Simulation summary

DFT (PBEsol) run on B1 ZrN, uniaxially strained by -2.4% along [001], zero transverse strain finished: density of states within about 0.2 eV of the Fermi level = 0.322 states/eV per atom, mean Fermi velocity = 10.33 10⁵ m/s
PBE+U run on Mn4CaBa3F16 (#8) finished: lattice constant a = 19.34 Å, lattice constant b = 4.222 Å, lattice constant c = 11.81 Å, β of the conventional cell = 126.3 °
GFN1-xTB (tight binding) run on Ag5Cl3Br2 (#71) finished: calculated smallest direct gap = 1.905 eV
DFT (PBEsol) run on galena (PbS), uniaxial strain ε = +0.75% along [001] finished: energy relative to the unstrained cell = 0.639 meV/atom, uniaxial stress, positive in tension = 1.045 GPa
revTPSS run on Ni3Pd (#65) finished: net moment = 0.59 μB per atom [lab value: Ni0.75Pd0.25 (alloy, Fm-3m): saturation moment per atom 0.59 μB]
PET-MAD-S 1.6 (machine-learned potential) run on Al4AsP3 (#215) finished: bulk modulus = 76 GPa
r²SCAN+rVV10 run on SiS2 (#14), biaxial ε∥ = +1.5%, (100) plane (remark: without LO-TO splitting) finished: top optical phonon = 600 cm⁻¹ [lab value: unstrained SiS2 (bulk chain structure of edge-sharing tetrahedra, Ibam): highest zone-centre phonon 630 cm⁻¹ (Raman)]
PET-OMat-S (machine-learned potential) run on Cd2RbKF6 (#225) finished: shear modulus (Hill average) = 21.88 GPa, Young's modulus (Hill average) = 57.95 GPa, elastic constant C11 = 103.0 GPa, elastic constant C12 = 30.96 GPa, elastic constant C44 = 15.48 GPa, Poisson's ratio (Hill average) = 0.324
Stillinger-Weber (force field) run on wurtzite CdSe, uniaxial strain ε = -1% along [0001] finished: volume = 27.5 Å³ per atom [lab value: unstrained CdSe (P63mc): volume 28.05 Å³/atom (diffraction)]
WC run on CrWCN (R3m) finished: net moment = 0.25 μB per atom
PBE+D3(BJ) run on Sn4S3Se5 (#156) finished: calculated band gap = 0.00 eV
PET-OMat-S (machine-learned potential) run on Co2Cu (#164) finished: shear modulus (Hill average) = 77.73 GPa, Young's modulus (Hill average) = 203.1 GPa, elastic constant C11 = 314.0 GPa, elastic constant C12 = 125.9 GPa, elastic constant C13 = 93.51 GPa, elastic constant C33 = 318.6 GPa